First-principles data

Pd1 Si64 (P-43m, cubic) / r2SCAN / formation enthalpy 0.01 eV atom⁻¹
B1 Hf3 N2 (Cmcm, orthorhombic) / PBEsol / formation enthalpy -1.52 eV atom⁻¹
Bi1 Er1 Te3 (R3m, rhombohedral) / r2SCANh / formation enthalpy -0.97 eV atom⁻¹
Al3 Cu1 Sb2 Te2 (P-4m2, tetragonal) / HSE06 / formation enthalpy -0.39 eV atom⁻¹
Au1 Rb1 S1 (Cmcm, orthorhombic) / r2SCAN+rVV10 / formation enthalpy -0.85 eV atom⁻¹
AuSbF6 (R-3) / PBE0 / formation enthalpy -1.90 eV atom⁻¹
Co1 Ga3 Nb2 (P63/mmc, hexagonal) / r2SCAN / formation enthalpy -0.39 eV atom⁻¹
Ca1 Ga6 Rh1 (P4/mmm, tetragonal) / r2SCAN / formation enthalpy -0.47 eV atom⁻¹
Ge3 Rh5 (Pbam, orthorhombic) / r2SCAN / formation enthalpy -0.47 eV atom⁻¹
Al2 Li6 Mg1 (Pnnm, orthorhombic) / r2SCAN / formation enthalpy -0.08 eV atom⁻¹
Al1 La5 O13 Si2 (Pm, monoclinic) / r2SCAN / formation enthalpy -3.60 eV atom⁻¹
Ca6 Pt5 (Immm, orthorhombic) / r2SCAN / formation enthalpy -0.92 eV atom⁻¹
Ge1 La2 Pt1 (Amm2, orthorhombic) / r2SCAN / formation enthalpy -1.11 eV atom⁻¹
Mg1 Mn2 Si2 (I4/mmm, tetragonal) / r2SCAN / formation enthalpy -0.17 eV atom⁻¹
double perovskite strontium nickel molybdate (I4/m, tetragonal) / r2SCAN / formation enthalpy -2.54 eV atom⁻¹; vs lab value: formation enthalpy = -2418 kJ/mol, or -2.506 eV/atom (powder, 298.15 K, drop solution calorimetry)
ordered GaSe0.75S0.25 (P63mc, hexagonal) / r2SCAN+D4 / formation enthalpy -0.70 eV atom⁻¹
Mn2 O5 V1 (C2/c, monoclinic) / r2SCAN / formation enthalpy -2.28 eV atom⁻¹
Mg2 Nd5 (C2/c, monoclinic) / r2SCAN+rVV10 / formation enthalpy -0.03 eV atom⁻¹
Fe1 Sc6 Te2 (P-62m, hexagonal), spin polarization neglected / r2SCAN / formation enthalpy -0.61 eV atom⁻¹
Ir1 O12 Sc6 (R-3, rhombohedral) / r2SCAN / formation enthalpy -3.19 eV atom⁻¹
Pd1 Tl2 (I4/mcm, tetragonal) / r2SCAN / formation enthalpy -0.17 eV atom⁻¹
Ba1 Cu1 La1 S3 (Pnma, orthorhombic) / HSE06 / formation enthalpy -1.94 eV atom⁻¹
Al3 Ho2 Si2 (C2/m, monoclinic) / r2SCAN / formation enthalpy -0.59 eV atom⁻¹
Cl6 Hg3 Te2 Zr1 (P21/c, monoclinic) / r2SCAN+rVV10 / formation enthalpy -1.26 eV atom⁻¹
Ho2 Rh3 Sn5 (Cmc21, orthorhombic) / r2SCAN / formation enthalpy -0.75 eV atom⁻¹
Cd1 Ga4 S1 Sb4 (Cm, monoclinic) / r2SCAN+rVV10 / formation enthalpy -0.29 eV atom⁻¹
Ag1 Al1 S1 Te1 (Cc, monoclinic) / r2SCAN+rVV10 / formation enthalpy -0.62 eV atom⁻¹
B1 S3 Y4 (Cmmm, orthorhombic) / r2SCAN / formation enthalpy -1.88 eV atom⁻¹
Ag6 Mg1 Sn1 (P-6m2, hexagonal) / r2SCAN+rVV10 / formation enthalpy -0.04 eV atom⁻¹
rubidium tellurite (C2/m, monoclinic) / HSE06 / formation enthalpy -1.46 eV atom⁻¹
ditungsten boride (I4/m, tetragonal) / r2SCAN / formation enthalpy -0.27 eV atom⁻¹; vs lab value: W2B (tetragonal, I4/mcm): formation enthalpy = -66.9 kJ/mol, or -0.231 eV/atom (298 K)
Au3 Cs1 Pb4 (Cmcm, orthorhombic) / r2SCAN / formation enthalpy -0.15 eV atom⁻¹